DFT results

1. CoNi3Ge2Si2 [Pmm2]: r²SCAN density of states within about 0.4 eV of the Fermi level 0.341 states/eV per atom
2. CuAl2-type CrSb2, spins alternating (001) planes: WC density of states within about 0.4 eV of the Fermi level 0.925 states/eV per atom, largest spin moment on one atom 2.742 μB [experimental value: CrSb2 (orthorhombic marcasite, Pnnm): ordered moment = 1.9 μB (for Cr, neutron diffraction)]